{"compound": "rhombohedral BiI3", "space_group": "R-3", "measured": "formation enthalpy -150.7 kJ/mol, or -0.3905 eV/atom (298 K)", "method": "r2SCAN+rVV10", "formation energy from the elements [eV per atom]": -0.5}
{"compound": "CrCo₂I₆", "space_group": "No. 58", "method": "r2SCAN+U+rVV10", "formation energy from the elements [eV per atom]": -0.3}
{"compound": "B1 lanthanum antimonide", "system": "non-spin-polarized", "method": "DFT-r2SCAN", "shear elastic modulus [GPa]": 33, "Young's modulus (Y) [GPa]": 83}
{"compound": "CrK₂O₃", "space_group": "No. 63", "method": "a test of r2SCAN's magnetic order (no splitting calculated)", "HSE06 mean altermagnetic band splitting [eV]": 0.000}
{"compound": "LiSrAs", "space_group": "P63/mmc", "system": "start: r²SCAN", "method": "G0W0@r2SCAN", "smallest vertical quasi-particle gap at the G₀W₀ level with an r²SCAN reference [eV]": 2.34, "smallest vertical gap minus band gap by single-shot GW on r2SCAN orbitals [eV]": 0.01}
{"compound": "CoMn₆Ge₆", "space_group": "No. 191", "method": "DFT-r2SCAN", "mass density [g/cm3]": 7.51, "energy above the convex hull of competing phases [meV/atom]": 145, "E_coh [eV per atom]": 3.67, "electronic density of states at the Fermi level N(E_F) [per eV per atom]": 0.47}
{"compound": "Co₂Mn", "space_group": "No. 139", "method": "DFT-r2SCAN", "formation energy from the elements [eV per atom]": -0.1}
{"compound": "TlKSe₂", "space_group": "No. 166", "method": "DFT-HSE06", "calculated electronic band gap [eV]": 0.9}
{"compound": "LaCoO3", "space_group": "R-3c", "system": "no spin", "measured": "LaCoO3 (R-3c): formation enthalpy -1232 kJ/mol, or -2.554 eV/atom (powder, 298.15 K, acid solution calorimetry)", "method": "r2SCAN+U", "formation energy from the elements [eV per atom]": -2.5}
{"compound": "Co₃Lu₂Si", "space_group": "No. 194", "method": "DFT-r2SCAN", "maximum local moment m_max [Bohr magnetons]": 1.46, "spontaneous magnetization [T]": 0.00, "absolute DOS spin polarization at E_F [%]": 0.0, "min(E_non-FM) − E_FM [meV per magnetic atom]": -5}
{"compound": "OsLaGe₃", "space_group": "No. 107", "method": "DFT-r2SCAN", "incompressibility [GPa]": 108}
{"compound": "NbVP2S6", "space_group": "C2", "method": "DFT-r2SCAN", "magnetization M [μB per atom]": 0.0}